B2 MgSc (Pm-3m), (110) surface, 12.6 Å film | r2SCAN | electron work function: 3.87 eV
SnZnCu₂STeSe₂ (P1, no. 1) | PBEsol | average distance d_avg from Te to the 4 nearest atoms: 2.620 angstrom
intermetallic TiTaRu₂ (Fm3̄m, no. 225), (110) facet, 8.8 Å thin film | PET-OMat-S (machine-learned potential) | surface energy σ: 2.14 J/m²
magnesium alanate (P3̄m1, no. 164) | PBE+D3(BJ) | cell parameter a: 5.179 angstrom | calculated density: 1.088 g cm⁻³ | mean NN distance: 1.638 angstrom | average spacing between neighboring layers: 5.670 angstrom; vs experiment: a = 5.199, c = 5.858 Å (powder X-ray diffraction), density = 1.1 g/cm³
potassium sodium fluoride (KNaF₂) (R3̄m, no. 166), (112̄0) facet, 7.0 Å thin film | PBEsol | mean NN distance: 2.312 angstrom | film thickness (nucleus to nucleus): 5.648 angstrom | shortest interatomic distance: 2.203 angstrom
Sb₄SeTe₅ (P1, no. 1), neutral Seᵢ center, 30-atom supercell, referenced to the pure elements | r²SCAN+D4 (remark: doubtful: it includes the strain energy of another functional's geometry) | energy of formation: 1.69 eV
Ge₃Si₃N₈ (Pm, no. 6), Sb(Ge) center (site 2 of 3), site fraction 1/6 | LDA (remark: doubtful: it includes the strain energy of another functional's geometry) | ΔE_sub: 4.51 eV
GePbCSn (R3m), Ga substituting for Ge, 25% Ga | rev-vdW-DF2 | density of states N(E) averaged over approximately E_F ± 0.4 eV: 0.245 states/eV per atom